Calculated properties

Q: What does r²SCAN+D3 give for zinc aluminate spinel in Fd3̄m, #227 (remark: of the electrons alone, at long wavelengths)?
A: The refractive index is 1.79 and the n_max − n_min is 0.000.
In experiments on ZnAl2O4 (Fd-3m), the refractive index is 1.8 (gahnite, at 589 nm, approximate value).

Task: estimate the PBE result for Li2SO4·H2O in P21 (remark: of the electrons alone, at long wavelengths).
Answer: refractive index 1.49 and n_max − n_min 0.0324
Experimentally, it has a refractive index of 1.488 (at 589 nm, greatest principal value) and a size of the birefringence of 0.025 (single crystal, at 532 nm).

Q: What does r²SCAN with independent particles and r²SCAN's gap, at long wavelengths give for Li₂TiGeO₅ in P4/nmm, #129 (using the r²SCAN-relaxed structure)?
A: The refractive index is 1.93 and the n_max − n_min is 0.0928.

Task: estimate the PBE+D3 result for neodymium scandate in Pnma, #62 (remark: of the electrons alone, at long wavelengths).
Answer: refractive index 2.21 and n_max − n_min 0.0609
Experimentally, NdScO3 (Pnma) has a refractive index of 2.15 (film, ellipsometry at 400 nm).